Computed values

- BaTiO3 [Pm], neutral O interstitial, under -1% of biaxial strain in the (001) plane, 30-atom cell: DFT (PBEsol) calculated maximum bandgap in the neighbourhood of the Fermi energy 1.733 eV, calculated occupied-unoccupied gap 1.733 eV; vs experimental value: undoped BaTiO3 (P4mm): band gap = 3.1 eV (powder, diffuse reflectance)
- HfSiC2 [P1], C-site P (site 6 of 8), 1 of 16 replaced: DFT (PBEsol) unit-cell parameter a 3.309 Å, b-axis lattice constant 5.852 Å, lattice parameter c 10.90 Å, average distance from the dopant site to its 4 nearest neighbors 2.395 Å, ΔV_atom/V_atom 0.028 %